[GGA-PBEsol] yttrium vanadium oxide (YVO3) (Pnma): formation energy = -3.02 eV per atom
[r²SCAN] CuGa2AsSe2 (Cmc2_1): formation energy = -0.44 eV per atom
[HSE] SrHOBr (C2/m): formation energy = -2.14 eV per atom
[GGA-PBEsol] Mg2Ge2SbAs3 (C2): formation energy = -0.17 eV per atom
[HSE] gallium telluride (Ga7Te10) (R32): formation energy = -0.43 eV per atom [expt.: formation enthalpy = -958 kJ/mol (relying on a tabulated enthalpy of Ga₂Te₃, at 298 K, by the electromotive force method)]
[GGA-PBEsol] intermetallic BaIn2Ga (Amm2): formation energy = -0.39 eV per atom
[LDA] silver indium selenide (P2_1) (remark: doubtful: it includes the strain energy of another functional's geometry): formation energy = -0.24 eV per atom [expt.: AgInSe2 (I-42d): formation enthalpy = -241.8 kJ/mol]
[MACE-MPA-0 (machine-learned potential)] ScZr2Au6 (C2/m): formation energy = -0.61 eV per atom
[PET-OMAD-S (machine-learned potential)] In4Ga4N7As (Pm): formation energy = -0.12 eV per atom
[GGA-PBEsol] indium gallium arsenide (In4GaAs5) (I-4m2): formation energy = -0.20 eV per atom
[MACE-MPA-0 (machine-learned potential)] CsK3Ta3BiO12 (R-3m): formation energy = -2.35 eV per atom
[r²SCAN] Si2SeS (P1) (remark: doubtful: it includes the strain energy of another functional's geometry): formation energy = -0.42 eV per atom